{"compound": "BaTa2Se2S4", "space_group": "Cm, monoclinic", "system": "P = 0.5 GPa", "method": "GW (G₀W₀@PBEsol)", "computed smallest valence-to-conduction band gap at the same k-point [eV]": 2.043}
{"compound": "NaHg2GaSe3S", "space_group": "Cm, monoclinic", "system": "at the lattice parameters of AgHg2GaSe3S", "method": "HSE", "computed smallest valence-to-conduction band gap at the same k-point [eV]": 1.406}
{"compound": "monoclinic zirconia", "space_group": "P21/c, monoclinic", "system": "under +4.5% shear between [010] and [100]", "method": "evGW@r2SCAN", "computed smallest valence-to-conduction band gap at the same k-point [eV]": 5.918, "experimental value": "unstrained ZrO2 (monoclinic, P21/c): smallest direct gap = 5.3 eV (electron energy loss spectroscopy)"}
{"compound": "SbPbF7", "space_group": "P-1", "method": "LMBJ", "computed smallest valence-to-conduction band gap at the same k-point [eV]": 5.851}
{"compound": "lithium sulfide (Li2S)", "space_group": "P63/mmc, hexagonal", "method": "GW (G₀W₀@PBE)", "computed smallest valence-to-conduction band gap at the same k-point [eV]": 5.368}
{"compound": "Al3B5N8", "space_group": "P-6m2, hexagonal", "system": "P = 2 GPa", "method": "HSE", "remark": "doubtful: the cells may differ in a second way, such as a distortion that only some of them made, so their differences needn't come from the stated change", "computed smallest valence-to-conduction band gap at the same k-point [eV]": 0.909}
{"compound": "KCaPO4", "space_group": "P21/c, monoclinic", "method": "HSE", "computed smallest valence-to-conduction band gap at the same k-point [eV]": 6.008}
{"compound": "Ca3In2O6", "space_group": "I4/mmm", "system": "at 12 GPa", "method": "RS-DDH", "computed smallest valence-to-conduction band gap at the same k-point [eV]": 4.443, "optical transition energy (median) [eV]": 10.46}
{"compound": "MgHgZnCdS4", "space_group": "Cm, monoclinic", "method": "WC", "computed smallest valence-to-conduction band gap at the same k-point [eV]": 0.964}
{"compound": "scheelite lutetium orthovanadate", "system": "uniaxial [110] strain of +2%", "method": "r²SCAN", "computed smallest valence-to-conduction band gap at the same k-point [eV]": 2.820, "experimental value": "unstrained LuVO4 (I41/amd): band gap = 3.76 eV (optical absorption)"}
{"compound": "montroydite (mercuric oxide)", "space_group": "Pnma, orthorhombic", "system": "uniaxial [100] strain of +1.5%", "method": "HSE06@PBE", "computed smallest valence-to-conduction band gap at the same k-point [eV]": 2.556}
{"compound": "Pb3SnCd2S6", "space_group": "P-3m1, trigonal", "method": "vdW-DF2", "computed smallest valence-to-conduction band gap at the same k-point [eV]": 0.700}
{"compound": "C2H18HgN2O12S2", "space_group": "P-1, triclinic", "system": "P = 1 GPa", "method": "r2SCAN+rVV10+SOC", "computed smallest valence-to-conduction band gap at the same k-point [eV]": 4.087}
{"compound": "CsTaAs2O8", "space_group": "C2/m, monoclinic", "system": "-0.5% isotropic strain within the (010) plane", "method": "HSE", "computed smallest valence-to-conduction band gap at the same k-point [eV]": 5.037, "strain energy per atom [meV per atom]": 0.265, "mean in-plane stress σ∥ (positive = tensile) [GPa]": -0.194}
{"compound": "Al2Se3S2", "space_group": "Cm", "system": "-1% uniaxial strain along [010]", "method": "r2SCAN0", "computed smallest valence-to-conduction band gap at the same k-point [eV]": 3.839}
{"compound": "β-arsenic telluride", "space_group": "R-3m, rhombohedral", "system": "+2.25% isotropic strain within the (0001) plane", "method": "r2SCAN+D4", "remark": "doubtful: the gap is so narrow that the bands may be crossed or inverted", "computed smallest valence-to-conduction band gap at the same k-point [eV]": 0.145, "experimental value": "unstrained As2Te3 (alpha, monoclinic, C2/m): band gap = 0.46 eV"}